Calculated properties

GGA-PBEsol gives V2N (R-3m) a density of 6.220 g/cm³, a mean distance to the nearest neighbour of 1.974 Å, a lattice constant a of 2.826 Å, a lattice constant c of 13.42 Å and a mean distance from the V site to its 3 nearest neighbours of 1.974 Å. Experimentally, V2N (P-31m) has a density of 5.99 g/cm³.
GGA-PBE predicts that TiZr3O8 (C222) has a density of 4.496 g/cm³, a mean distance to the nearest neighbour of 2.025 Å, a lattice constant a of 5.610 Å, a lattice constant b of 10.54 Å, a lattice constant c of 5.618 Å and a mean distance from the Ti site to its 6 nearest neighbours of 1.997 Å.
r²SCAN predicts that CdSc$_2$SnO$_6$ (P$\bar{6}$m2, #187) has a density of 5.206 g/cm³, a mean distance to the nearest neighbour of 2.049 Å, a lattice constant a of 3.539 Å, a lattice constant c of 12.26 Å and a mean distance from the Sc site to its 6 nearest neighbours of 2.247 Å.
r2SCAN+rVV10 gives W2MoO6 (P3m1) a density of 9.183 g/cm³, a mean distance to the nearest neighbour of 2.030 Å, a lattice constant a of 2.808 Å, a lattice constant c of 14.82 Å and a mean distance from the O site to its 3 nearest neighbours of 2.030 Å.
GGA-PBEsol predicts that FeB-type hafnium monosilicide has a density of 10.28 g/cm³, a mean distance to the nearest neighbour of 2.568 Å, a lattice constant a of 6.823 Å, a lattice constant b of 3.760 Å, a lattice constant c of 5.202 Å and a mean distance from the Hf site to its 7 nearest neighbours of 2.733 Å. When it is measured, the density is 10.27 g/cm³ (FeB type) and a = 6.889, b = 3.772, c = 5.223 Å (diffraction, on the paper's own axes).
GGA-PBE gives CsCl-type cobalt aluminide ((001) biaxial strain, ε = +1%) a density of 6.082 g/cm³, a mean distance to the nearest neighbour of 2.479 Å, a shortest distance from Co to its first shell of neighbours of 2.479 Å, a longest distance from Co to its first shell of neighbours of 2.479 Å and a strain normal to the (001) plane of -0.767 %. Experiment gives unstrained CoAl (Pm-3m) a density of 6.04 g/cm³.
GGA-PBEsol gives YAl$_4$BN$_6$ (P3m1, #156) a density of 3.745 g/cm³, a mean distance to the nearest neighbour of 1.839 Å, a lattice constant a of 3.120 Å, a lattice constant c of 15.35 Å and a mean distance from the Y site to its 4 nearest neighbours of 2.142 Å.
GGA-PBE predicts that Al$_3$P$_2$Sb (P3m1, #156) has a density of 3.095 g/cm³, a mean distance to the nearest neighbour of 2.429 Å, a lattice constant a of 4.053 Å, a lattice constant c of 9.979 Å and a mean distance from the Al site to its 4 nearest neighbours of 2.490 Å.